Q: What does SCAN give for LiNO3 (R-3c)?
A: The atomic volume is 9.3 Å3/atom.

Task: estimate the r2SCAN result for pyrite-type cobalt diselenide.
Answer: atomic volume 17.0 Å3/atom
Experiment gives it a volume of 16.76 Å³/atom (diffraction).

Task: estimate the PBE result for lutecium (P63/mmc).
Answer: atomic volume 29.1 Å3/atom
Experiment gives it a volume of 29.50 Å³/atom (diffraction).

Q: What does MACE-MPA-0 (a learned potential that was trained on PBE), at its own relaxed structure and not DFT's give for beta-germanium(IV) nitride?
A: The atomic volume is 12.7 Å3/atom.

Q: What does rVV10 give for orthorhombic iron disilicide?
A: The atomic volume is 12.7 Å3/atom.
As measured, it has a volume of 12.54 Å³/atom (diffraction).

Q: What does B3LYP give for rubidium iron molybdate (P-3m1)?
A: The atomic volume is 18.7 Å3/atom.

Q: What does r2SCAN0 give for Be3Mn4Si3O12S (P-43n)?
A: The atomic volume is 12.2 Å3/atom.
In experiments on Be3Mn4Si3O12S (P-43n), the volume is 12.14 Å³/atom (diffraction).

Q: What does r2SCAN+D3 give for BiSbSe2Te (R3m)?
A: The atomic volume is 29.9 Å3/atom.

Task: estimate the PBE result for sodium bromate (P213).
Answer: atomic volume 15.9 Å3/atom
Experiment gives it a volume of 15.09 Å³/atom (diffraction).

Q: What does PET-OMATPES (a learned potential that was trained on r2SCAN), at its own relaxed structure and not DFT's give for wurtzite cadmium(II) sulfide (P63mc)?
A: The atomic volume is 25.5 Å3/atom.
When CdS (P63mc) is measured, the volume is 25.12 Å³/atom (diffraction).

Task: estimate the vdW-DF2 result for zincblende cuprous fluoride.
Answer: atomic volume 15.5 Å3/atom

Q: What does r2SCAN+rVV10 give for BaNd2O5Zn (I4/mcm)?
A: The atomic volume is 14.6 Å3/atom.
Measurements on BaNd2O5Zn (I4/mcm) find a volume of 14.72 Å³/atom (diffraction).